Calculated properties

Experimentally, SnSe (Fm-3m) has a volume of 27.27 Å³/atom (diffraction). Within PBE0, orthorhombic tin selenide [Pnma, #62] is found to have a volume of 28.0 Å³ per atom. In experiments on LuIr2 (Fd-3m), the volume is 17.25 Å³/atom (diffraction). Within vdW-DF3-opt2, LuIr2 [Fd-3m, #227] is found to have a volume of 17.4 Å³ per atom.